DFT results

With r²SCAN, we obtain for LiMn$_4$Ru$_2$Pt$_4$Cu (P4/mmm) a volume of 13.9 Å³ per atom.

With r²SCAN, we obtain for CaPd$_2$O$_2$(SeO$_4$) (P-1) a volume of 13.9 Å³ per atom.

Calculations on CoFe$_3$V$_2$O$_{10}$ (P1) with r2SCAN+U yield a volume of 10.3 Å³ per atom.

Experimentally, Lu2O3 (I213) has a volume of 14.02 Å³/atom (diffraction). With r²SCAN, we obtain for lutetium oxide (Lu$_2$O$_3$) (Pnma) a volume of 13.1 Å³ per atom.

Calculations on Ba$_2$AgTaO$_5$ (I4/mmm) with r²SCAN yield a volume of 16.0 Å³ per atom.

As measured, Cs(O2)2Cl (F-43m) has a volume of 21.01 Å³/atom (diffraction). With r²SCAN, we obtain for Cs(O$_2$)$_2$Cl (Cm) a volume of 22.8 Å³ per atom.

With r²SCAN, we obtain for Fe2Pd3CuZn2Al4 (P-3m1) a volume of 13.3 Å³ per atom.

Calculations on PaOs$_3$B (P-6m2) with r²SCAN yield a volume of 15.1 Å³ per atom.

Calculations on AlCdCuBaSe₄ (I-4, no. 82) with r2SCAN+rVV10 yield a volume of 25.3 Å³ per atom.

With r²SCAN, we obtain for Ti2CN (R-3m) a volume of 9.8 Å³ per atom.

Calculations on Lu$_4$O$_5$ (C2) with r²SCAN yield a volume of 15.5 Å³ per atom.

With r²SCAN, we obtain for BaHfWO$_6$ (P-1) a volume of 16.2 Å³ per atom.

Calculations on Cs$_3$YAl$_2$V$_8$Si$_{14}$O$_{46}$ (P1) with r2SCAN+U+rVV10 yield a volume of 16.3 Å³ per atom.

Calculations on Zn$_3$O$_2$Se (P3) with r2SCAN+rVV10 yield a volume of 14.9 Å³ per atom.

Calculations on K$_2$Ag$_4$Te$_2$Se (C2/m) with r2SCAN+rVV10 yield a volume of 26.9 Å³ per atom.

As measured, VPO5 (Pnma) has a volume of 11.87 Å³/atom (diffraction). Calculations on vanadyl phosphate (VPO$_5$) (C2/c) with r²SCAN yield a volume of 11.0 Å³ per atom.

Calculations on BaCoN (Cmcm) with r²SCAN yield a volume of 20.3 Å³ per atom.

With r2SCAN+rVV10, we obtain for Rh$_2$ZrS$_5$ (P3) a volume of 18.6 Å³ per atom.

Calculations on Cs$_2$AgErBr$_6$ (Fm-3m) with r²SCAN yield a volume of 35.2 Å³ per atom.

Measurements on NbRu (P4/mmm) find a volume of 15.21 Å³/atom (diffraction). With r²SCAN, we obtain for NbRu (R-3m) (spin-paired calculation) a volume of 15.8 Å³ per atom.

With r²SCAN, we obtain for cesium strontium iodide (CsSrI$_3$) (Pnma) a volume of 46.1 Å³ per atom.

Calculations on MgSO3·5H2O (Cm) with r2SCAN+rVV10 yield a volume of 10.0 Å³ per atom.

Calculations on Co3In2P4 (I4/mmm) with r2SCAN+rVV10 yield a volume of 14.4 Å³ per atom.

Calculations on AgRuTaO5 (P21/c) with r²SCAN yield a volume of 11.9 Å³ per atom.